Calculated properties

rhombohedral lithium indium disulfide (112̄0) surface [R3m, #160], 5.6 Å thick
functional: HSE06@PBE
calculated lowest direct bandgap: 3.292 eV
observed: bulk LiInS2 (Pna21): band gap = 3.56 eV (295 K, optical transmittance)

rhombohedral GaAlO₃ [R3̄, #148]
functional: DFT-LDA
calculated lowest direct bandgap: 3.814 eV
observed: GaAlO3 (alloy, R-3c): band gap = 6.45 eV (film, XPS energy-loss onset)